First-principles data

Task: estimate the r2SCAN+rVV10 result for Ag2Au2SnSb in P4mm.
Answer: volume 20.2 A^3/atom

Q: What does PBEsol give for CaPtAs2O8 in C2/m (under biaxial strain of +1% in the (001) plane)?
A: The calculated energy gap is 1.45 eV.

Q: What does HSE06 give for CoNiZn2 in P4/mmm (remark: without LO-TO splitting)?
A: The highest-frequency Γ mode without LO–TO splitting is 281 cm^-1.

Q: What does optB88-vdW give for InScCu2 in Immm?
A: The near-Fermi-level density of states (DOS, window half-width ≈ 0.4 eV) is 0.385 states/eV per atom.

Task: estimate the HISS result for PtAg3 in Pm-3m (uniaxial strain ε = +1% along [001]).
Answer: volume 16.9 A^3/atom

Task: estimate the HSE06 result for FePd5 in P-62m.
Answer: wavenumber of the lowest-lying optical phonon at the Brillouin zone centre (negative if imaginary) 93.05 cm^-1

Q: What does PBEsol give for ordered InAs0.2Sb0.8 in Imm2?
A: The bulk modulus K is 45 GPa.

Task: estimate the PBEsol result for ordered Ga0.6Al0.4As0.2Sb0.8 in R3m.
Answer: volume 27.6 A^3/atom

Q: What does MS1 give for VCo in Pm-3m?
A: The near-Fermi-level density of states (DOS, window half-width ≈ 0.2 eV) is 0.494 states/eV per atom, the average electron speed at the Fermi level is 3.185 10⁵ m/s, the near-EF spin polarization is 58.68 % and the maximum spin magnetic moment on a single atom is 1.481 Bohr magnetons.

Q: What does LDA give for ZrRhPtPd in Pmmm?
A: The formation energy per atom is -0.91 eV per atom.

Task: estimate the r2SCAN+SOC result for InAl2 in R-3m (remark: doubtful).
Answer: average electron speed at the Fermi level 11.03 10⁵ m/s

Q: What does GW (G0W0@HSE06) give for GaAlBP3 in P3m1 (under biaxial strain of +0.75% in the (0001) plane)?
A: The calculated minimum direct band gap is 2.168 eV.

Q: What does HSE06+D3 give for C2HgN2S2 in C2/m (under 1 GPa pressure) (remark: without LO-TO splitting)?
A: The highest-frequency Γ mode without LO–TO splitting is 2233 cm^-1.
As measured, C2HgN2S2 (C2/m) at ambient pressure has a highest zone-centre phonon of 2112 cm⁻¹ (Raman spectroscopy).

Task: estimate the SCAN+rVV10 result for Ba2Ag2Bi2Se5S in Pm (remark: doubtful).
Answer: harmonic average of the effective mass of holes over crystal directions 1.224 m0

Task: estimate the HSE06+D3(BJ) result for ordered In0.75Ga0.25Se0.5S0.5 in R3m (+2% biaxial (0001) strain at constant perpendicular cell length).
Answer: calculated energy gap 1.15 eV

Task: estimate the MACE-MPA-0 (machine-learned potential) result for antiperovskite Sr3SnO in Pm-3m (+2.4% biaxial strain in the (001) plane, other dimensions held).
Answer: energy difference ΔE with respect to the unstrained lattice 10.47 meV atom⁻¹ and mean in-plane stress (negative in compression) 2.397 GPa